KAuF4 in I4/mcm, neutral F interstitial, 24-atom cell
functional: PBE+D3(BJ)
M_tot per cell: 1 μB
highest spin magnetic moment among all atomic sites: 0.438 μB

NbC in I4/mmm, #139, carbon-site sulfur, 6.25% S doping, +1.6% biaxial strain in the (001) plane
functional: GGA-PBE
DOS within ~0.4 eV of EF: 0.339 states/eV per atom

cubic Ti2C, carbon-site boron, x_B = 12.5%
functional: r²SCAN
lattice parameter a: 8.658 Å
average distance from the dopant site to its 6 nearest neighbors: 2.160 Å
relative change in mean atomic volume: 1.044 %

rock-salt NaBr in Fm-3m, (110) surface, 10.6 Å film
functional: HSE
ionization potential (IP): 6.8 eV

CsPbBr3 in I4/mcm, (100) surface, 15.9 Å film
functional: GGA-PBE
CBM depth below vacuum: 3.3 eV

Co3Cu2 in Immm, (001) surface, 6.3 Å film
functional: GGA-PBE
DOS within ~0.2 eV of EF: 0.941 states/eV per atom
electron spin polarization in an energy window around EF: -68.29 %
highest spin magnetic moment among all atomic sites: 1.722 μB

RhAl2 in P4/mmm, #123, neutral nitrogen interstitial defect, Al-rich limit, 24-atom supercell
functional: r²SCAN
remark: doubtful
E_f: -1.3 eV

ordered PbTe0.25S0.25Se0.5 in I4/mmm, #139
functional: revPBE
cell volume per atom: 31 A^3/atom

bct Sn in I4/mmm, #139, (100) slab, 7.9 Å thick
functional: LDA (VWN)
remark: doubtful
DOS within ~0.4 eV of EF: 0.708 states/eV per atom

CoGa2 in P4/mmm, (001) surface, 22.8 Å film
functional: PET-OMat-S (machine-learned potential)
surface energy per unit area: 1.0 J/m^2

GaAl2N3 in P2, #3, nitrogen-site oxygen (next to 2 Al and 2 Ga), site fraction 1/12
functional: PBEsol+D3
theoretical largest energy gap near the Fermi level: 2.774 eV
theoretical E_LUMO − E_HOMO: 0.000 eV
observed: GaAl2N3 (alloy, P63mc): band gap 4.87 eV (film, optical transmittance and reflectance)

Sc4InN5 in C2/m
functional: GGA-PBEsol
shear sound speed (polycrystalline): 5.161 km/s
Debye temperature from elastic constants: 753.9 K

half-Heusler LiZnAs in F-43m, #216
functional: PBEsol+D3
cell volume per atom: 17 A^3/atom

Al2AsSb in R3m
functional: GGA-PBEsol
theoretical Eg (direct): 0.564 eV

Ag2Cu3Cl4Br in R3m, #160, (11-20) slab, 7.9 Å thick
functional: DFT-LDA
remark: doubtful: it includes the strain energy of another functional's geometry
surface energy per unit area: 0.1 J/m^2

Cu3Au-type MnPt3, (111) slab, 4.5 Å thick
functional: GGA-PBE
remark: doubtful
electron spin polarization in an energy window around EF: 0.76 %

antifluorite Li2S in Fm-3m, (110) surface, 4.0 Å film
functional: GGA-PBE
nearest-neighbor distance averaged over all atoms: 2.370 Å
film thickness measured between the outermost atomic centers: 1.774 Å
minimum interatomic distance: 2.370 Å

ordered MnS0.5Se0.5 in R-3m, #166, neutral sulfur vacancy, 28-atom supercell, referenced to the pure elements
functional: GGA-PBEsol
E_f: 3.3 eV

rock-salt TaC
functional: r2SCAN+D3(BJ)-ATM
bulk modulus B: 346 GPa
observed: bulk modulus 344 GPa (room-temperature experiment of Brown et al. 1966)

Hf3NbS8 in P2/m
functional: GGA-PBEsol
DOS within ~0.4 eV of EF: 0.240 states/eV per atom

Al3NO3 in R-3m, #166, neutral nitrogen vacancy, 56-atom supercell, referenced to the pure elements
functional: PBE+D3
remark: doubtful: it includes the strain energy of another functional's geometry
E_f: 6.0 eV

ordered HgTe0.25S0.75 in P-43m, #215
functional: GGA-PBEsol
lattice parameter a: 6.038 Å

Ag3Au2InSn2 in Pm, #6
functional: GGA-PBEsol
lattice parameter a: 5.615 Å
b lattice parameter: 4.192 Å
unit-cell parameter c: 6.896 Å
conventional unit-cell parameter β: 99.52 degrees

HfNbC2 in R-3m, #166
functional: GGA-PBEsol
DOS within ~0.2 eV of EF: 0.325 states/eV per atom
Fermi velocity averaged over the Fermi surface: 6.278 10⁵ m/s